Calculated properties

vanadium iridium nickel silicide (V₂IrNiSi₂) (R3m) / SCAN / net magnetic moment μ: 0.17 Bohr magnetons per atom
lanthanum iron aluminum oxide (La₃FeAl₂O₉) (P4/mmm), -1% uniaxial strain along [001] / DFT (PBEsol) / net magnetic moment μ: 0.17 Bohr magnetons per atom
barium chromium oxide (Ba₄CrO₆) (R3̄c) / PBE+U / net magnetic moment μ: 0.18 Bohr magnetons per atom
ZrVN2 (P4/mmm), +2.25% uniaxial strain along [110], other dimensions held / DFT (PBEsol) / net magnetic moment μ: 0.25 Bohr magnetons per atom
VSnS₂Se₂, isolated sheet / r²SCAN+rVV10 / net magnetic moment μ: 0.17 Bohr magnetons per atom
TiCrN2 (P4/mmm), -1.2% biaxial strain in the (110) plane / DFT-LDA / net magnetic moment μ: 0.53 Bohr magnetons per atom
intermetallic W₃Mn (R3̄m) / DFT (PBE) (remark: doubtful) / net magnetic moment μ: 0.35 Bohr magnetons per atom
lanthanum titanium aluminum oxide (La₃TiAl₂O₉) (P4/mmm), +2% uniaxial strain along [110] / vdW-DF / net magnetic moment μ: 0.05 Bohr magnetons per atom
CuVTeSe (Pmm2) / PBE+U / net magnetic moment μ: 0.50 Bohr magnetons per atom
L10 NiPd (P4/mmm) / WC / net magnetic moment μ: 0.53 Bohr magnetons per atom
Li4MnF8 (P2) / PBE+U / net magnetic moment μ: 0.23 Bohr magnetons per atom
strontium chromium tungsten oxide (Sr₂CrWO₆) (Fm3̄m) / DFT (PBEsol) / net magnetic moment μ: 0.20 Bohr magnetons per atom
CrNbC2 (R-3m) / r2SCAN meta-GGA / net magnetic moment μ: 0.54 Bohr magnetons per atom
lanthanum yttrium cobalt phosphide (LaYCo₄P₄) (C2/m) / DFT (PBE) / net magnetic moment μ: 0.30 Bohr magnetons per atom
intermetallic RuCoPtAg (Pmmm), at 1.5 GPa / LDA (VWN) / net magnetic moment μ: 0.66 Bohr magnetons per atom
MnNiTi2O6 (R3), +3.38% shear strain between [11-20] and [0001] / DFT (PBE) / net magnetic moment μ: 0.30 Bohr magnetons per atom
NiO (R-3m), +3% biaxial strain in the (0001) plane / AM05 / net magnetic moment μ: 0.00 Bohr magnetons per atom
lithium vanadium oxide (Li₂V₄O₉) (C2/c) / r2SCAN meta-GGA / net magnetic moment μ: 0.27 Bohr magnetons per atom
TaCrC2 (R-3m) / DFT (PBEsol) / net magnetic moment μ: 0.40 Bohr magnetons per atom
potassium gold manganese fluoride (K₂AuMnF₆) (Fm3̄m), on the lattice of K2AgMnF6 / DFT (PBEsol) / net magnetic moment μ: 0.40 Bohr magnetons per atom
MnFe4Pt2Ni3 (Pm) / DFT (PBE) / net magnetic moment μ: 1.70 Bohr magnetons per atom
strontium titanium iron oxide (Sr₂TiFeO₆) (Fm3̄m), on the lattice of Sr2HfFeO6 / LAK / net magnetic moment μ: 0.40 Bohr magnetons per atom
manganese zirconium titanium oxide (Mn₂ZrTiO₆) (R3), -0.75% biaxial strain in the (0001) plane / LAK / net magnetic moment μ: 0.00 Bohr magnetons per atom
HfVSSe3 (P3m1) / HSE06 hybrid DFT / net magnetic moment μ: 0.17 Bohr magnetons per atom
Gd5Mn2C6 (R-3m) / PBE+U / net magnetic moment μ: 2.74 Bohr magnetons per atom
rubidium copper aluminum nitride (RbCuAlN₂) (P4̄m2) / TPSS / net magnetic moment μ: 0.17 Bohr magnetons per atom
goethite (HFeO2) (Pnma) / r2SCAN meta-GGA / net magnetic moment μ: 0.00 Bohr magnetons per atom
perovskite strontium cobaltite, spins ferromagnetic / MS2 / net magnetic moment μ: 0.48 Bohr magnetons per atom; vs experimental value: SrCoO3 (Pm-3m): net moment 0.5 μB/atom (on a bulk sample)
silver indium chromium selenide (AgInCr₄Se₈) (F4̄3m) / DFT (PBEsol) / net magnetic moment μ: 0.85 Bohr magnetons per atom
intermetallic MnCoNi₆ (C2/m), +1% biaxial strain in the (001) plane / DFT (PBE) / net magnetic moment μ: 1.09 Bohr magnetons per atom
PtCo2Ni (P3m1) / DFT-LDA / net magnetic moment μ: 1.07 Bohr magnetons per atom
intermetallic MnFePtNi (Pmmm) / DFT (PBE) / net magnetic moment μ: 1.80 Bohr magnetons per atom